Calculated properties

At the DFT-r2SCAN level, a phosphorus substitutional on germanium (PGe) (site 1 of 4) in Ge₇Si (No. 115) (site fraction 1/28) shows a calculated max. energy gap near E_F of 0.302 eV and a calculated energy of the lowest unoccupied state relative to the highest occupied state of 0.000 eV.
Experimentally, undoped Cu2CdSnSe4 (I-42m) has a band gap of 0.96 eV. According to DFT-HSE06, Al substituting for Sn in stannite Cu2CdSnSe4 (I-42m) (1 in 4) (remark: doubtful) has a calculated max. energy gap near E_F of 0.794 eV.
Measurements on undoped WO3 (monoclinic I (γ-WO3), P21/c) find a band gap of 2.71 eV (powder, quasi-cubic crystals, mixed {002}, {200}, {020} facets). According to GW (G0W0@r2SCAN), a silicon substitutional on tungsten (SiW) (site 2 of 2) in monoclinic WO₃ (No. 14) (site fraction 1/8) has a calculated max. energy gap near E_F of 1.516 eV and a calculated energy of the lowest unoccupied state relative to the highest occupied state of 1.516 eV.
At the DFT-HSE06 level, a nickel substitutional on zinc (NiZn) in ilmenite-type ZnGeO₃ (No. 148) (site fraction 1/8) shows a calculated max. energy gap near E_F of 4.353 eV, a calculated energy of the lowest unoccupied state relative to the highest occupied state of 4.353 eV, a net magnetic moment of the simulation cell (spin only) of 2 Bohr magnetons and a largest on-site spin moment of 1.753 Bohr magnetons.